First-principles data

| Crystal | Symmetry | Case | Theory | Remark | Result | expt. |
|---|---|---|---|---|---|---|
| Zn5S3Se2 | Cm | +1% uniaxial strain along [001] | r²SCAN | - | directional harmonic mean hole mass ⟨1/m_h*⟩⁻¹ 0.358 m₀; energy relative to the unstrained structure 0.696 meV per atom; tension-positive uniaxial stress 1.151 GPa | - |
| Sc₂Co₂₁B₆ | Fm3̄m | - | PBE | - | maximum local spin moment 1.640 μB | - |
| KMnOF₃ | Pbam | - | PBE+U | - | formation energy -2.5 eV atom⁻¹ | - |
| TiCrAlC | P3m1 | -1.5% uniaxial strain along [0001] | PBEsol | - | mean ε_trans 0.364 % | - |
| B1 AlP | - | - | PBE | - | average DOS within approximately ±0.2 eV of the Fermi level 0.326 states/eV per atom; mean Fermi speed 6.542 10⁵ m/s | - |
| weberite-type Y₃TaO₇ | C222₁ | -2% uniaxial strain along [010] | PBEsol | - | lattice parameter a 7.510 Å; unit cell dimension b 10.23 Å; lattice parameter c 7.438 Å; ρ_calc 6.506 g/cm^3; mean nearest-neighbor separation 2.085 Å; d_min(Ta–first shell) 1.923 Å | Y3TaO7 (C2221): a = 7.424, b = 10.476, c = 7.452 Å (diffraction, on the paper's own axes) |
| spinel MgGa₂O₄ | Fd3̄m | +4.5% biaxial strain in the (001) plane | PBE0@PBE | - | calculated E_g 5.6 eV | - |
| WTe2 | - | sheet, on the lattice of SnTe2 | HSEsol | - | calculated E_g 0.0 eV | - |
| hcp La | - | - | r2SCAN+rVV10 | - | volume 37 Å^3/atom | La (Fm-3m): volume = 37.30 Å³/atom (diffraction) |
| Si3Ge5 | Cm | +1.5% biaxial strain in the (001) plane | r²SCAN | - | lattice parameter a 14.87 Å; unit cell dimension b 3.989 Å; lattice parameter c 6.785 Å; ρ_calc 4.194 g/cm^3; mean nearest-neighbor separation 2.413 Å; d_min(Si–first shell) 2.400 Å | - |
| Pd2Pt2GeSi | P-6m2 | - | LDA | - | average DOS within approximately ±0.2 eV of the Fermi level 0.572 states/eV per atom | - |
| In₃GaSe₃S | - | 2D slab, -0.75% biaxial strain in its plane | HSE06 | doubtful | VBM depth below vacuum 6.5 eV | - |
| SiSn | P63mc | - | PBEsol | - | K_0 62 GPa | - |
| TaFe₆Si₆ | P6/mmm | - | PW91 | not the ground state; doubtful: it includes the strain energy of another functional's geometry | formation energy -0.3 eV atom⁻¹ | - |
| PbCdS₂ | I4/mcm | - | r²SCAN | - | lattice parameter a 7.279 Å; lattice parameter c 6.870 Å; ρ_calc 7.002 g/cm^3; mean nearest-neighbor separation 2.729 Å; d_min(S–first shell) 2.585 Å; distance from S to its farthest first-shell neighbor 2.585 Å | - |
| MoReS₂Se₂ | - | 2D slab, +1.5% biaxial strain in its plane | PBE | - | calculated E_g 0.0 eV | - |
| GeSi3O8 | Immm | at 8 GPa | optB88-vdW | - | calculated minimum vertical band gap 4.326 eV | - |
| Fe₂MnNi | R3̄m | - | SevenNet-0 (machine-learned potential) | - | volume 11 Å^3/atom | - |
| Ba₂Bi₂O₂Se₃ | C2/m | +0.75% uniaxial strain along [010] | PBE | - | calculated minimum vertical band gap 1.321 eV | - |
| W2Se3S | Cm | - | HSE06@PBE | - | calculated minimum vertical band gap 1.834 eV | - |
| InAlBi₂ | R3̄m | on the lattice of InAlSb2 | PBEsol | - | mean nearest-neighbor separation 2.892 Å; average distance from the Bi site to its 6 nearest neighbors 2.939 Å | - |
| CuAu-ordered GaAlAs₂ | - | - | AM05 | - | volume 23 Å^3/atom | - |
| ZrW₂N₃ | I4/mmm | - | r2SCAN+D3(BJ)+SOC | - | average DOS within approximately ±0.2 eV of the Fermi level 0.481 states/eV per atom | - |
| VNbSiN | R3m | - | WC | doubtful: it includes the strain energy of another functional's geometry | formation energy -0.9 eV atom⁻¹ | - |